crystal	symmetry	system	functional	remark	formation energy [eV atom⁻¹]	experiment
rhombohedral In2AlBZrO6	R3m, #160	-	r2SCAN	doubtful: it includes the strain energy of another functional's geometry	-2.37	-
triclinic CdHgZn2S4	P1, #1	P1 ordered phase, 58% dissimilar pairs	PET-OMat-S (machine-learned potential)	-	-0.58	-
RuCo2	P-3m1	-	PBEsol	not the ground state	0.19	-
ZrSi2C3	P3m1	-	vdW-DF2	doubtful: it includes the strain energy of another functional's geometry	0.46	-
monoclinic SnSi2S6	C2, #5	-	MACE-MPA-0+D3(BJ) (machine-learned potential)	-	-0.58	-
CSi5	Imm2	-	r2SCAN	doubtful: it includes the strain energy of another functional's geometry	0.12	-
rhombohedral Bi2FeAlO6	R3, #146	-	LDA	not the ground state; doubtful: it includes the strain energy of another functional's geometry	-1.90	-
rhombohedral TiTaCo3Al3	R-3m, #166	-	r2SCAN	-	-0.20	-
ZnSnN2	R3m	-	SCAN	doubtful: it includes the strain energy of another functional's geometry	0.07	-
cubic InGa3As4	P-43m, #215	-	PBEsol	doubtful: it includes the strain energy of another functional's geometry	-0.26	-
orthorhombic TiIrSi2	Pmmm, #47	-	PET-OMat-S (machine-learned potential)	-	-0.51	-
hexagonal BiNbC2	P6_3mc, #186	-	PBE	doubtful: it includes the strain energy of another functional's geometry	0.77	-
HfTiO4	R-3m	-	PBEsol	-	-3.24	HfTiO4 (orthorhombic alpha-PbO2 type, disordered, Pbcn): formation enthalpy -3.513 eV/atom (powder, 298 K, oxide-melt solution calorimetry with tabulated oxide enthalpies)
CaMgAsCl	Pmm2	-	r2SCAN	-	-1.47	-
cubic IrAg3N	Pm-3m, #221	-	SevenNet-0 (machine-learned potential)	-	1.12	-
YPdGe	F-43m	-	PET-MAD-S 1.6 (machine-learned potential)	-	-0.85	-
rhombohedral ScYO3	R32, #155	-	PBE	-	-3.49	-
trigonal WPbS2Se2	P3m1, #156	-	rev-vdW-DF2	-	-0.12	-
rhombohedral Ba3CaMn4O12	R32, #155	-	PBE+U	-	-2.39	-
trigonal SrMn2As2	P-3m1, #164	-	PBEsol	-	-0.51	-
hexagonal NbAl5	P6_322, #182	-	LAK	-	-0.24	-
InBN2	R3m	-	PBEsol	-	0.05	-
rhombohedral SrCdO2	R-3m, #166	-	SevenNet-l3i5 (machine-learned potential)	-	-1.88	-
trigonal Re3VS5Se3	P3m1, #156	-	PBE	doubtful: it includes the strain energy of another functional's geometry	-0.36	-